{"compound": "Ti2Bi", "space_group": "I4/mmm", "system": "under biaxial strain of +2% in the (100) plane", "method": "AM05", "D(E) averaged from about 0.2 eV below to about 0.2 eV above EF [states/eV per atom]": 1.292}
{"compound": "ordered chalcopyrite zinc tin diphosphide", "system": "under biaxial strain of +0.8% in the (100) plane", "method": "r2SCAN meta-GGA", "lowest zone-center optical phonon frequency (negative if imaginary) [cm-1]": 86.63, "mean κ_lat (T = 300 K) [W/(m K)]": 35.22, "phonon thermal conductivity κph in the plane normal to c at 300 K [W/(m K)]": 34.77, "κL,c(300 K) [W/(m K)]": 36.11, "directionally averaged lattice thermal conductivity at 300 K without isotope scattering [W/(m K)]": 40.16, "measured": "unstrained ZnSnP2 (I-42d): thermal conductivity = 4.2 W/(m K) (polycrystal, 300 K, flash thermal diffusivity)"}
{"compound": "ordered Cd0.25Zn0.75O", "space_group": "P-4m2", "method": "MACE-MPA-0 (machine-learned potential)", "arithmetic mean of the Voigt and Reuss shear moduli [GPa]": 32.33, "Young's modulus (Voigt–Reuss–Hill average) [GPa]": 88.67, "elastic stiffness coefficient c11 [GPa]": 176.4, "elastic stiffness coefficient c12 [GPa]": 63.82, "elastic stiffness coefficient c13 [GPa]": 103.2, "elastic stiffness coefficient c33 [GPa]": 139.5}
{"compound": "In2Te", "space_group": "P-3m1", "method": "HSEsol+SOC", "atomic volume [Å^3/atom]": 29.8}
{"compound": "ScInN2", "space_group": "R3m", "method": "DFT (PBEsol)", "harmonic mean of the directional hole effective masses [m0]": 0.531, "arithmetic mean of the Voigt and Reuss shear moduli [GPa]": 47.79, "Young's modulus (Voigt–Reuss–Hill average) [GPa]": 128.9, "elastic stiffness coefficient c11 [GPa]": 228.9, "elastic stiffness coefficient c12 [GPa]": 112.3}
{"compound": "TiSn2", "space_group": "I4/mcm", "method": "DFT (PBEsol)", "D(E) averaged from about 0.4 eV below to about 0.4 eV above EF [states/eV per atom]": 0.794, "maximum zone-centre phonon frequency ω_max of the modelled cell [cm-1]": 278.1}
{"compound": "In3Al2GaSb6", "space_group": "P31m", "method": "r2SCAN meta-GGA", "remark": "without LO-TO splitting", "ω_max(Γ) [cm-1]": 302}
{"compound": "Zn2ScPd2", "space_group": "C2/m", "method": "r2SCAN meta-GGA", "formation energy [eV/atom]": -0.66}